Calculated properties

[vdW-DF-cx] Al2Ba3Si2 (space group Immm, orthorhombic), (0 1 0) face, 5.1-Å-thick slab: density of states within about 0.2 eV of the Fermi energy = 0.570 states/eV per atom
[DFT-PBEsol] Ni2MnGa (space group I4/mmm), (100) surface, 7.5 Å film: density of states within about 0.2 eV of the Fermi energy = 0.753 states/eV per atom, spin polarization near EF = -8.50 %, largest local spin magnetic moment μ_spin = 3.749 μ_B
[DFT (LDA)] GeHSn, nanosheet: density of states within about 0.2 eV of the Fermi energy = 0.054 states/eV per atom
[DFT-PBEsol] Co2FeP2W (space group Pmn2_1, orthorhombic), (1 0 0) face, 7.2-Å-thick slab: density of states within about 0.2 eV of the Fermi energy = 1.025 states/eV per atom, spin polarization near EF = -17.69 %, largest local spin magnetic moment μ_spin = 1.786 μ_B
[DFT-PBEsol] TiW (space group Cmmm, orthorhombic), (0 1 0) face, 6.8-Å-thick slab: density of states within about 0.2 eV of the Fermi energy = 1.591 states/eV per atom
[DFT-PBE] CsCl-type AgLi, (1 1 0) face, 11.2-Å-thick slab: density of states within about 0.2 eV of the Fermi energy = 0.310 states/eV per atom
[DFT (r2SCAN)] MoTaW2 (space group Cmm2, orthorhombic), (0 1 0) face, 9.0-Å-thick slab: density of states within about 0.2 eV of the Fermi energy = 0.604 states/eV per atom
[RPBE] NiSi4Ti (space group R-3m, rhombohedral): density of states within about 0.2 eV of the Fermi energy = 0.361 states/eV per atom
[DFT-PBE] As2MoV (space group P-3m1, trigonal), (10-10) face, 11.4-Å-thick slab: density of states within about 0.2 eV of the Fermi energy = 0.787 states/eV per atom
[DFT-PBE] NaTl (space group Fd-3m, cubic), (0 0 1) face, 13.4-Å-thick slab (remark: doubtful): density of states within about 0.2 eV of the Fermi energy = 0.572 states/eV per atom
[DFT (LDA)] NbSe2 (space group P6_3/mmc, hexagonal), nanosheet, 3 ML: density of states within about 0.2 eV of the Fermi energy = 0.868 states/eV per atom
[WC] beta-Co: density of states within about 0.2 eV of the Fermi energy = 1.145 states/eV per atom, avg. Fermi velocity vF = 3.748 10⁵ m/s, spin polarization near EF = -73.24 %, largest local spin magnetic moment μ_spin = 1.669 μ_B; vs measured: Co (cubic close-packed (fcc), nanocrystalline, Fm-3m): ordered moment = 1.8 μB (film, 21.6 nm, for Co, 300 K, SQUID magnetometry)
[DFT-PBE] ordered Zr0.5Ti0.5C (space group R-3m, rhombohedral), (11-20) face, 9.6-Å-thick slab: density of states within about 0.2 eV of the Fermi energy = 0.330 states/eV per atom
[PBE+D3(BJ)] α-AgF2 (space group Pbca), sheet, 2 layers: density of states within about 0.2 eV of the Fermi energy = 0.634 states/eV per atom
[DFT-PBE] WCrSi4 (space group Cmmm), (100) surface, 9.0 Å film (remark: doubtful): density of states within about 0.2 eV of the Fermi energy = 0.646 states/eV per atom
[DFT-PBEsol] CrO2, (001)-cut slab, around 7 angstroms thick, outermost oxygen swapped out for sulfur: density of states within about 0.2 eV of the Fermi energy = 0.334 states/eV per atom, spin polarization near EF = 95.92 %, largest local spin magnetic moment μ_spin = 2.618 μ_B
[DFT-PBE] Ge2NiPd (space group Pmn2_1, orthorhombic), (1 0 0) face, 7.0-Å-thick slab: density of states within about 0.2 eV of the Fermi energy = 0.464 states/eV per atom
[DFT-PBEsol] NbW2 (space group Fmmm, orthorhombic), (1 0 0) face, 4.8-Å-thick slab: density of states within about 0.2 eV of the Fermi energy = 1.387 states/eV per atom
[DFT-PBEsol] AgCo (space group P-6m2, hexagonal), (11-20) face, 8.0-Å-thick slab: density of states within about 0.2 eV of the Fermi energy = 1.063 states/eV per atom, spin polarization near EF = -66.98 %, largest local spin magnetic moment μ_spin = 1.776 μ_B
[DFT-PBE] AgAlCo (space group I4mm, tetragonal), (1 1 0) face, 8.2-Å-thick slab: density of states within about 0.2 eV of the Fermi energy = 0.835 states/eV per atom
[DFT-PBE] half-Heusler MnPtSb, (1 1 0) face, 8.8-Å-thick slab: density of states within about 0.2 eV of the Fermi energy = 0.390 states/eV per atom, spin polarization near EF = 39.25 %, largest local spin magnetic moment μ_spin = 3.901 μ_B
[r2SCAN+rVV10] GeSiW (space group Cmcm, orthorhombic), (1 0 0) face, 9.3-Å-thick slab: density of states within about 0.2 eV of the Fermi energy = 0.467 states/eV per atom
[DFT (LDA)] NbTi (space group Cmmm, orthorhombic), (1 0 0) face, 6.4-Å-thick slab: density of states within about 0.2 eV of the Fermi energy = 1.335 states/eV per atom
[DFT-PBE] PdTi2Zn (space group P4mm, tetragonal): density of states within about 0.2 eV of the Fermi energy = 0.678 states/eV per atom, avg. Fermi velocity vF = 3.050 10⁵ m/s, Voigt–Reuss–Hill shear modulus = 53.60 GPa, E_Hill = 141.6 GPa, elastic stiffness coefficient c11 = 170.8 GPa, elastic stiffness coefficient c12 = 110.9 GPa
[DFT-PBE] Ni3Sn4 (space group C2/m, monoclinic), (0 0 1) face, 5.1-Å-thick slab: density of states within about 0.2 eV of the Fermi energy = 0.809 states/eV per atom
[DFT-PBE] AlMn2Sb (space group P2_1, monoclinic), (0 0 1) face, 9.9-Å-thick slab: density of states within about 0.2 eV of the Fermi energy = 0.659 states/eV per atom, spin polarization near EF = -38.33 %, largest local spin magnetic moment μ_spin = 3.351 μ_B
[DFT-PBE] Al4MoRu (space group Cmmm, orthorhombic), (1 0 0) face, 6.8-Å-thick slab: density of states within about 0.2 eV of the Fermi energy = 0.767 states/eV per atom
[RPBE+D3] Sn2GeSi (space group C2/m) (remark: doubtful): density of states within about 0.2 eV of the Fermi energy = 0.067 states/eV per atom
[DFT (r2SCAN)] HfSiV (space group P4/nmm, tetragonal): density of states within about 0.2 eV of the Fermi energy = 0.405 states/eV per atom
[DFT (LDA)] ZrTi2N3 (space group I4/mmm), (110) surface, 4.4 Å film: density of states within about 0.2 eV of the Fermi energy = 0.493 states/eV per atom
[r2SCAN+D4] ZnAl2 (space group P-3m1), (10-10) surface, 12.1 Å film: density of states within about 0.2 eV of the Fermi energy = 0.325 states/eV per atom
[DFT-PBE] MoSi2-type Hf2Cu (space group I4/mmm), (100) surface, 4.7 Å film: density of states within about 0.2 eV of the Fermi energy = 1.466 states/eV per atom